Compound; Space group; System; Functional; Result; measured
ordered In0.8Al0.2P; Cm; -; DFT-PBEsol; "calculated width of the largest electronic gap close to EF 0.891 eV; calculated ε(lowest unoccupied) − ε(highest occupied) 0.891 eV"; In0.8Al0.2P (P63mc): band gap = 1.8 eV (nanostructure, 300 K, broad cathodoluminescence peak assigned to the shell)
SnGeSi4 (010) surface; Imm2; hydrogen-terminated film, 18.0 Å thick; DFT (r2SCAN); ionization potential 4.22 eV; -
Ta4W2CN5; Pm; S replacing N (site 5 of 5), 1 in every 10 substituted; DFT (r2SCAN); substitution energy E_sub 2.97 eV; -
Cs2SnCl6; Fm-3m; (111) surface, 17.3 Å film; DFT-PBE; calculated Eg^dir 2.731 eV; bulk Cs2SnCl6 (Fm-3m): optical gap = 4.66 eV (diffuse reflectance)